Calculated properties

* orthorhombic BaCl2 [Pnma]: r2SCAN+rVV10 formation energy -3.03 eV/atom [expt.: formation enthalpy -855.3 kJ/mol (quoted from a thermochemical compilation)]
* WMoGeSi₃ [Amm2]: PBEsol formation energy -0.41 eV/atom
* BaSrAl₇Ga [Cm]: r2SCAN (remark: doubtful: it includes the strain energy of another functional's geometry) formation energy -0.31 eV/atom
* ordered Zr₀.₂₅Ti₀.₇₅N [C2/m]: PBE formation energy -1.71 eV/atom
* luzonite-type In₀.₇₅Ga₀.₂₅As [P-43m]: PBEsol formation energy -0.22 eV/atom
* WSSe [Cm], 2D form, 1-layer: TPSS (remark: doubtful: it includes the strain energy of another functional's geometry) formation energy -0.68 eV/atom
* Hf2MoWO10 [Cm]: WC (remark: doubtful: it includes the strain energy of another functional's geometry) formation energy -2.59 eV/atom
* Se₅S₄ [P1]: r2SCAN+rVV10 (remark: doubtful: it includes the strain energy of another functional's geometry) formation energy 0.02 eV/atom
* CuAgTl₂Sn₄P₈ [C2]: PBE (remark: doubtful: it includes the strain energy of another functional's geometry) formation energy 0.01 eV/atom
* IrPd₃ [P-3m1]: PET-OMat-S (machine-learned potential) formation energy 0.06 eV/atom
* PbSnTe₂ [R-3m]: r2SCAN (remark: doubtful: it includes the strain energy of another functional's geometry) formation energy -0.38 eV/atom
* SrMgAlTaO₆ [F-43m]: r2SCAN (remark: doubtful: it includes the strain energy of another functional's geometry) formation energy -3.01 eV/atom
* LaYTa₂O₈ [P2]: PBE formation energy -3.26 eV/atom
* MgZnCd₄O₆ [P3m1]: MACE-MPA-0 (machine-learned potential) formation energy -1.45 eV/atom
* PtNi₃Al₄ [Cmmm]: PBEsol formation energy -0.73 eV/atom
* rock-salt scandium monocarbide: rVV10 formation energy -0.27 eV/atom
* AlB₂N₂P [Imm2]: MACE-MPA-0 (machine-learned potential) formation energy -0.53 eV/atom
* silica (SiO₂) [C222₁]: PBEsol (remark: doubtful: it includes the strain energy of another functional's geometry) formation energy -2.87 eV/atom [expt.: SiO2 (phase not stated): formation enthalpy -910.9 kJ/mol (298.15 K, solid)]
* W₂Mo₂S₇Se [Pm]: PBE+D3(BJ) formation energy -0.93 eV/atom
* ordered GaP₀.₅Sb₀.₅ [Pmc2₁]: MACE-MPA-0+D3(BJ) (machine-learned potential) formation energy -0.24 eV/atom
* TiTaC2 [R-3m]: PBEsol formation energy -0.84 eV/atom
* ordered Cd₀.₇₅Zn₀.₂₅O [C2/m]: r2SCAN formation energy -1.29 eV/atom
* Au₄Pb₂P₃Sb [Cm]: PBEsol formation energy -0.03 eV/atom
* ordered Sn₀.₂₅Ge₀.₇₅ [Fmm2]: PBEsol formation energy 0.12 eV/atom
* normal spinel zinc orthostannate: PBE (remark: doubtful: it includes the strain energy of another functional's geometry) formation energy -1.38 eV/atom
* ordered Ta₀.₅Nb₁.₅O₅ [Pm]: LDA (remark: doubtful: it includes the strain energy of another functional's geometry) formation energy -2.96 eV/atom
* millerite (nickel(II) sulfide) [R3m]: optB86b-vdW (remark: doubtful: it includes the strain energy of another functional's geometry) formation energy -0.51 eV/atom [expt.: formation enthalpy -82 kJ/mol (millerite, 298.15 K)]
* Hf₃Zr₃Si₂O₁₆ [F222]: MACE-MPA-0+D3(BJ) (machine-learned potential) formation energy -3.50 eV/atom
* Sr₄Hf₄Pb₄BiAs [P1]: AM05 formation energy -0.37 eV/atom
* ScSbSeTe₂ [R3m]: LDA (remark: doubtful: it includes the strain energy of another functional's geometry) formation energy -0.80 eV/atom
* In₂AlN₃ [Cmc2₁]: PET-MAD-S 1.6 (machine-learned potential) formation energy -0.59 eV/atom
* GaAl₅PSb₂As₃ [Pm]: PBE formation energy -0.35 eV/atom